First-principles data

## TaNb2C3 (P-6m2), +1.2% biaxial strain in the (0001) plane
PBEsol results
electronic density of states near the Fermi level (within about 0.4 eV): 0.431 states/eV per atom
energy difference ΔE with respect to the unstrained lattice: 6.580 meV/atom
average in-plane stress (σxx + σyy)/2 (tensile > 0): 6.603 GPa

## TaTiO4 (P-421m)
PBE results
remark: doubtful
electronic density of states near the Fermi level (within about 0.4 eV): 0.446 states/eV per atom
spin polarization near the Fermi level: 56.56 %

## Mg5Co9Sb7 (P-6)
RPBE results
electronic density of states near the Fermi level (within about 0.4 eV): 0.812 states/eV per atom

## NbW₃S₈ (Imm2, No. 44), -1% biaxial strain in the (010) plane
GFN1-xTB (tight binding) results
electronic density of states near the Fermi level (within about 0.4 eV): 0.356 states/eV per atom
energy difference ΔE with respect to the unstrained lattice: 2.165 meV/atom
average in-plane stress (σxx + σyy)/2 (tensile > 0): -2.187 GPa

## La₂NiIn₅Ga₅ (I-4m2, No. 119), +0.8% biaxial strain in the (001) plane
r²SCAN results
electronic density of states near the Fermi level (within about 0.4 eV): 0.325 states/eV per atom

## Ni2CuSn (Pm-3m)
PBEsol results
electronic density of states near the Fermi level (within about 0.4 eV): 0.615 states/eV per atom

## IrO2 (Pa-3), +1% biaxial strain in the (111) plane
PBEsol results
remark: doubtful
electronic density of states near the Fermi level (within about 0.4 eV): 0.614 states/eV per atom

## MgCuMn₄O₈ (F-43m, No. 216)
PBEsol results
remark: doubtful
electronic density of states near the Fermi level (within about 0.4 eV): 0.480 states/eV per atom
spin polarization near the Fermi level: -86.29 %

## L10 PtFe (P4/mmm)
PW91 results
electronic density of states near the Fermi level (within about 0.4 eV): 1.066 states/eV per atom
maximum atom-resolved spin moment: 3.047 μB
measured: ordered moment 2.8 μB (for Fe, by neutron diffraction, on a bulk sample)

## Ca4In2Mn2O11 (P4/mmm)
PBE results
remark: not the ground state
electronic density of states near the Fermi level (within about 0.4 eV): 0.113 states/eV per atom
spin polarization near the Fermi level: 85.94 %
maximum atom-resolved spin moment: 2.263 μB

## CuAl₅ (R-3c, No. 167)
PBE results
electronic density of states near the Fermi level (within about 0.4 eV): 0.441 states/eV per atom

## Ta₃SnS₆ (P6₃/mcm, No. 193), -1.6% biaxial strain in the (11-20) plane
PBEsol results
remark: doubtful
electronic density of states near the Fermi level (within about 0.4 eV): 0.256 states/eV per atom

## NaInPCl (P2/m, No. 10), at 3 GPa
PBEsol results
remark: doubtful
electronic density of states near the Fermi level (within about 0.4 eV): 0.218 states/eV per atom

## HfZrMn₂Si₂ (P-62m, No. 189)
PBE results
electronic density of states near the Fermi level (within about 0.4 eV): 0.803 states/eV per atom
spin polarization near the Fermi level: -26.61 %
maximum atom-resolved spin moment: 1.947 μB

## TaNbN2 (P-6), +1% uniaxial strain along [0001]
r²SCAN results
electronic density of states near the Fermi level (within about 0.4 eV): 0.112 states/eV per atom

## BaAl₂Si₂ (Pnma, No. 62), -0.75% biaxial strain in the (001) plane
PBE results
electronic density of states near the Fermi level (within about 0.4 eV): 0.134 states/eV per atom

## Ta₂Mo₂SeTe₇ (Pm, No. 6), +0.75% biaxial strain in the (001) plane
r2SCAN+rVV10 results
electronic density of states near the Fermi level (within about 0.4 eV): 0.417 states/eV per atom
energy difference ΔE with respect to the unstrained lattice: 0.873 meV/atom
average in-plane stress (σxx + σyy)/2 (tensile > 0): 0.889 GPa

## scandium (Sc) (P6/mmm, No. 191)
PBE results
electronic density of states near the Fermi level (within about 0.4 eV): 1.818 states/eV per atom
Hill-averaged shear modulus GH: 27.32 GPa
VRH-averaged elastic modulus E: 70.14 GPa
E − E_hcp: 57.20 meV/atom
Poisson's ratio νH in the Hill approximation: 0.284
aggregate compressional wave velocity VP: 5.449 km s⁻¹
measured: Sc (P63/mmc): longitudinal speed of sound 5.57 km/s (polycrystal, transducer transit time); Sc (hexagonal, P63/mmc): Young's modulus 74.4 GPa; Sc (α, P63/mmc): Poisson's ratio 0.279; Sc (α, close-packed hexagonal, P63/mmc): shear modulus 29.1 GPa (300 K)

## TaIrSi (Pnma, No. 62)
PBEsol results
electronic density of states near the Fermi level (within about 0.4 eV): 0.314 states/eV per atom

## PtSeTe (P3m1, No. 156), P3m1 order with 100% unlike pairs
PBE+D3(BJ) results
electronic density of states near the Fermi level (within about 0.4 eV): 0.316 states/eV per atom
total energy with respect to the P-3m1 configuration with 50% unlike-atom pairs: -11.98 meV/atom

## W₂Sn₂SSe₇ (P3m1, No. 156)
PBE+D3(BJ) results
electronic density of states near the Fermi level (within about 0.4 eV): 0.244 states/eV per atom

## paramelaconite (Cu₄O₃), -4.5% biaxial strain in the (001) plane, other dimensions held
PBE results
electronic density of states near the Fermi level (within about 0.4 eV): 0.414 states/eV per atom
spin polarization near the Fermi level: 6.70 %
maximum atom-resolved spin moment: 0.285 μB
energy difference ΔE with respect to the unstrained lattice: 40.87 meV/atom
average in-plane stress (σxx + σyy)/2 (tensile > 0): -12.49 GPa
measured: Cu4O3 (I41/amd): ordered moment 0.46 μB (for Cu, on Cu²⁺, the only magnetic site, by neutron diffraction, on a natural single crystal)

## Pt₂NiCu₉ (P4/mmm, No. 123)
PBEsol results
remark: doubtful
electronic density of states near the Fermi level (within about 0.4 eV): 0.486 states/eV per atom

## Ba2Pd7Hg3O14 (C2/m), -1.2% uniaxial strain along [001]
r2SCAN+D3(BJ) results
electronic density of states near the Fermi level (within about 0.4 eV): 0.149 states/eV per atom